Calculated properties

Task: estimate the TPSS result for HfFe6Ge6 [P6/mmm].
Answer: density of states within about 0.4 eV of the Fermi level 0.741 states/eV per atom, spin polarisation near the Fermi level -15.97 % and largest spin moment on one atom 2.031 μB
Experimentally, it has an ordered moment of 1.9 μB (for Fe, powder neutron diffraction at low temperature).

Q: What does PBEsol give for MnPtNi6 [P4/mmm]?
A: The energy of formation is -0.06 eV/atom.

Q: What does PBE give for Ga1 Hf2 Ni3 Ti3 [P6₃/mcm]?
A: The largest spin moment on one atom is 0.000 μB.

Q: What does GFN1-xTB (tight binding) give for 4H-Ge?
A: The elastic constant C44 is 27.77 GPa, the Poisson's ratio (Hill average) is 0.308, the Vickers hardness (empirical estimate) is 4.630 GPa, the longitudinal speed of sound in a polycrystal is 4.727 km/s, the transverse speed of sound in a polycrystal is 2.489 km/s and the elastic Debye temperature is 285.8 K.
In experiments on Ge (Fd-3m), the Poisson's ratio is 0.28, the Vickers hardness is 7.5 GPa (single crystal, 300 K), the longitudinal speed of sound is 5.5 km/s (single crystal) and the transverse speed of sound is 3.1 km/s (293 K). In experiments on Ge (phase not stated), the Debye temperature is 373 K (calorimetric, crystalline).

Q: What does SevenNet-l3i5 (machine-learned potential) give for CaAgAs [P63/mmc] (+2% uniaxial strain along [11-20])?
A: The energy relative to the unstrained cell is 1.957 meV/atom and the uniaxial stress, positive in tension is 1.377 GPa.

Task: estimate the PBE+D3(BJ) result for ordered MoS₀.₅SeTe₀.₅ [P3m1] (-0.75% strain applied along the [0001] axis).
Answer: lattice constant a 3.294 Å, lattice constant c 12.70 Å, density 7.088 g/cm³, mean distance to the nearest neighbour 2.519 Å, shortest distance from S to its first shell of neighbours 2.425 Å and longest distance from S to its first shell of neighbours 2.425 Å

Q: What does LAK give for Al2 La1 O6 Y1 [R32] (biaxial ε∥ = -0.5%, (0001) plane)?
A: The energy relative to the unstrained cell is 0.951 meV/atom and the mean in-plane stress, positive in tension is -2.468 GPa.

Q: What does PBE give for wurtzite InP [P6₃mc] (+4.5% [112̄0]/[11̄00] shear strain)?
A: The energy relative to the unstrained cell is 5.173 meV/atom and the shear stress is 1.391 GPa.

Q: What does PBE give for cubic CsSnI₃ [Pm3̄m] (biaxial ε∥ = -1.6%, (111) plane) (remark: doubtful)?
A: The energy relative to the unstrained cell is 1.549 meV/atom.

Task: estimate the PET-MAD-S 1.6 (machine-learned potential) result for InScN2 [P3m1].
Answer: shear modulus (Hill average) 47.28 GPa, Young's modulus (Hill average) 126.7 GPa, elastic constant C11 221.4 GPa, elastic constant C12 115.7 GPa, elastic constant C13 106.0 GPa and elastic constant C33 137.7 GPa

Q: What does PBEsol give for ordered In₀.₄Ga₀.₆P [R3m]?
A: The hole mass (harmonic mean over directions) is 0.180 m_e.

Task: estimate the rVV10 result for Sn2SSe [Amm2] (at 1 GPa).
Answer: longest distance from Sn to its first shell of neighbours 3.001 Å and change in volume -2.698 %

Q: What does r2SCAN give for Al1 Zr1 [R3̄m]?
A: The density of states within about 0.2 eV of the Fermi level is 0.833 states/eV per atom and the mean Fermi velocity is 4.173 10⁵ m/s.

Q: What does PBE give for GeSiCSn [P3m1]?
A: The density of states within about 0.2 eV of the Fermi level is 0.062 states/eV per atom.

Q: What does PBE give for ordered Hf₀.₆Zr₀.₄S₂ [C2/m] (+1% strain applied along the [010] axis)?
A: The hole mass (harmonic mean over directions) is 0.678 m_e.

Task: estimate the r2SCAN+SOC result for ordered BaZr₀.₅Ti₀.₅O₃ [P4/mmm].
Answer: volume 13.8 Å³/atom

Task: estimate the PBEsol0 result for CuScCl2Br2 [Cm].
Answer: computed smallest direct gap 2.847 eV

Task: estimate the revPBE result for Mn2 Nb2 Sc1 Ta1 [Imm2] (external pressure of 10 GPa).
Answer: density of states within about 0.2 eV of the Fermi level 0.713 states/eV per atom

Task: estimate the PET-MAD-S 1.6+D3(BJ) (machine-learned potential) result for Li2CuSb [F-43m] (-1% biaxial strain in the (001) plane).
Answer: volume 14.8 Å³/atom

Task: estimate the PET-OMat-S (machine-learned potential) result for ZrRuN2 [R-3m] (+1.2% shear strain between [0001] and [1-100]).
Answer: energy relative to the unstrained cell 0.947 meV/atom and shear stress 2.323 GPa

Q: What does CHGNet 0.3.0+D3(BJ) (machine-learned potential) give for Ba5 P4 [Pnma] (+0.8% strain applied along the [001] axis) (remark: doubtful)?
A: The energy relative to the unstrained cell is 0.122 meV/atom and the uniaxial stress, positive in tension is 0.163 GPa.

Q: What does r2SCAN give for Ge11C [P3m1] (+1.6% biaxial strain in the (0001) plane, other dimensions held)?
A: The mean distance to the nearest neighbour is 2.362 Å, the shortest distance from C to its first shell of neighbours is 1.990 Å and the longest distance from C to its first shell of neighbours is 1.990 Å.

Task: estimate the optB88-vdW result for ordered PtS₁.₅Se₀.₅ [P3m1].
Answer: computed smallest direct gap 0.816 eV

Q: What does LAK give for Cd4 Hg2 S1 Te5 [P3m1] (+1% strain applied along the [0001] axis)?
A: The computed band gap is 0.00 eV.

Task: estimate the PBEsol+D3(BJ) result for argutite (GeO₂) (external pressure of 8 GPa).
Answer: hole mass (harmonic mean over directions) 1.247 m_e

Task: estimate the PBEsol result for ordered Hf₀.₅Zr₀.₅Si₀.₅Ge₀.₅ [Pm].
Answer: mean distance from the Zr site to its 12 nearest neighbours 3.039 Å

Task: estimate the LDA result for ordered Ta₀.₅Nb₀.₅P [C2].
Answer: energy of formation -1.09 eV/atom

Q: What does PBE+D3(BJ) give for Hf1 S8 Sn3 [C2/m] (+1.5% biaxial strain in (100), no Poisson relaxation)?
A: The computed smallest direct gap is 0.759 eV.

Q: What does PW91 give for Al1 O6 Sr2 Ta1 [P4/mmm] (with the lattice vectors of Sr₂ScTaO₆)?
A: The mean electron mass is 0.44 m_e.

Task: estimate the GFN1-xTB (tight binding) result for Mo3 Re1 S8 [Imm2] (+2% biaxial strain in (010), no Poisson relaxation).
Answer: density of states within about 0.4 eV of the Fermi level 0.241 states/eV per atom

Q: What does PBEsol give for K2 O6 Sb1 Ta1 [P4/mmm] (+3% strain applied along the [110] axis)?
A: The mean electron mass is 0.22 m_e.

Q: What does PET-OMat-S (machine-learned potential) give for cubic CaZrO₃ (external pressure of 3 GPa)?
A: The lowest optical phonon at the zone centre (negative if imaginary) is -169.6 cm⁻¹.